Calculated properties

[DFT (PBE)] Zn4Sn2SiGeN8 (space group P1), -3% equibiaxial strain in (001), other strain components zero: mean electron mass = 0.17 m_e
[DFT (PBE)] GeSiN2O (space group Cm): theoretical band gap = 3.3 eV
[DFT (PBE)] CoNiAs2 (space group P-3m1), uniaxial [11-20] strain of -2.4%, laterally clamped: lowest optical phonon at the zone centre (negative if imaginary) = 122.6 cm⁻¹
[DFT (PBEsol)] LaFe4Sb12 (space group Im-3), (111) plane strained biaxially by +0.75%: net moment = 0.1 μB/atom
[WC] SbCrN (space group P4/nmm): net moment = 0.0 μB/atom
[DFT-LDA] In3ScO6 (space group R-3), R-3 configuration, 50% heteroatomic pairs (remark: doubtful: it includes the strain energy of another functional's geometry): energy of formation = -2.4 eV/atom
[DFT (PBEsol)] NaLiTa2Se6 (space group R3): theoretical band gap = 0.3 eV
[DFT (PBEsol)] Ti2CO2 (space group I-4m2): lattice constant a = 3.263 Å, lattice constant c = 11.84 Å, density = 3.679 g/cm³, mean distance to the nearest neighbour = 1.873 Å, shortest distance from C to its first shell of neighbours = 2.034 Å, longest distance from C to its first shell of neighbours = 2.034 Å
[DFT (PBEsol)] Nb2CrN3 (space group Immm), pressurized to 3 GPa: density of states within about 0.2 eV of the Fermi level = 0.559 states/eV per atom, spin polarisation near the Fermi level = 39.75 %, largest spin moment on one atom = 2.383 μB
[r2SCAN meta-GGA] Sr2OCl2 (space group Cmmm): mean electron mass = 0.62 m_e
[PBE+D3(BJ)] Hg3S2Se (space group C2) (remark: doubtful): bulk modulus = 23 GPa
[PBE+D3(BJ)] 1T-SnSe2 (space group P-3m1), at 2 GPa: lowest optical phonon at the zone centre (negative if imaginary) = 135.1 cm⁻¹
[DFT (PBEsol)] HgZnS2 (space group P3m1): mean electron mass = 0.06 m_e
[PBE0@PBE] Ge4S2SeTe (space group Pm), (001) plane strained biaxially by +2%: theoretical smallest direct gap = 1.901 eV
[LAK] lithium niobate (space group C2/m): theoretical band gap = 4.2 eV; vs measured: LiNbO3 (trigonal, R3c): band gap = 4.0 eV
[DFT (PBEsol)] Li2NbBiO6 (space group R3), (0001) plane strained biaxially by +4.5%: lattice constant a = 5.586 Å, lattice constant c = 14.12 Å, density = 5.377 g/cm³, mean distance to the nearest neighbour = 2.056 Å, shortest distance from Nb to its first shell of neighbours = 1.921 Å, longest distance from Nb to its first shell of neighbours = 2.133 Å
[DFT-LDA] AgTlSe2 (space group I-4m2): volume = 23 Å³/atom; vs measured: AgTlSe2 (P-31m): volume = 28.01 Å³/atom (diffraction)
[DFT (PBE)] molybdenum disulphide, 2D slab, in the MoSe2 lattice: electron affinity = 4.9 eV
[GW (G₀W₀@PBE)] Al4TeSeS2 (space group P3m1): theoretical band gap = 1.4 eV
[DFT (PBE)] BaPr2FeTe5 (space group I4/mcm): volume = 33 Å³/atom
[revPBE] MnRuCo2Pb2 (space group P-3m1), +1.5% [1-100] uniaxial strain: net moment = 0.9 μB/atom
[DFT (PBEsol)] NaCl-type yttrium monosulfide: density of states within about 0.2 eV of the Fermi level = 0.437 states/eV per atom, mean Fermi velocity = 9.022 10⁵ m/s, shear modulus (Hill average) = 49.67 GPa, Young's modulus (Hill average) = 128.6 GPa, elastic constant C11 = 263.3 GPa, elastic constant C12 = 24.51 GPa; vs measured: shear modulus = 48.88 GPa (NaCl type, polycrystal), Young's modulus = 125.5 GPa (single crystal, isotropic average of ultrasonic single-crystal elastic constants), C11 = 250 GPa, C12 = 20 GPa
[r2SCAN meta-GGA] CuPt-ordered GaAlAs2, -0.75% [0001] uniaxial strain: theoretical band gap = 1.3 eV
[PET-OMAD-S+D3(BJ) (machine-learned potential)] Y2ScInN4 (space group Cm): energy of formation = -1.5 eV/atom